First-principles data

With HSE06@PBE, we obtain for ordered Cd0.5Zn0.5S in R3m a calculated Eg^dir of 2.370 eV. Calculations on MgSiAs2O8 in Amm2 with GW (G0W0 from PBE) yield a calculated Eg^dir of 4.900 eV. With HSE06, we obtain for a 2D sheet of WMoS2Se2 a calculated Eg^dir of 2.186 eV. Calculations on Sn3ZnO4 in Pmm2 (-0.75% biaxial strain in the (001) plane) with HSE06@PBE yield a calculated Eg^dir of 2.253 eV. Experiment gives CdSe (P63mc) a band gap of 1.75 eV (wurtzite, 298 K). Calculations on wurtzite CdSe in P6_3mc with GW (G0W0 from PBE) yield a calculated Eg^dir of 1.217 eV. Calculations on CaHfO2S in P4/mmm (at 3 GPa) with PBE0@PBE yield a calculated Eg^dir of 4.880 eV. Calculations on Sn3SeO6 in P-1 (-1.6% biaxial strain in the (001) plane) with LDA yield a calculated Eg^dir of 1.709 eV. With HSE06, we obtain for PbZrTa2Se8 in Cm a calculated Eg^dir of 1.074 eV. With PBEsol, we obtain for a 2D sheet of PtSe2 a calculated Eg^dir of 1.564 eV. As measured, AlN (F-43m) has a smallest direct gap of 5.93 eV (film, spectroscopic ellipsometry). With LDA, we obtain for rock-salt AlN a calculated Eg^dir of 5.862 eV. Calculations on SrAl2ZrO6 in I-42m with HSE06@PBE yield a calculated Eg^dir of 4.682 eV. Calculations on a sheet of Si2AsP (+1% biaxial strain in its plane) with PBE yield a calculated Eg^dir of 1.793 eV.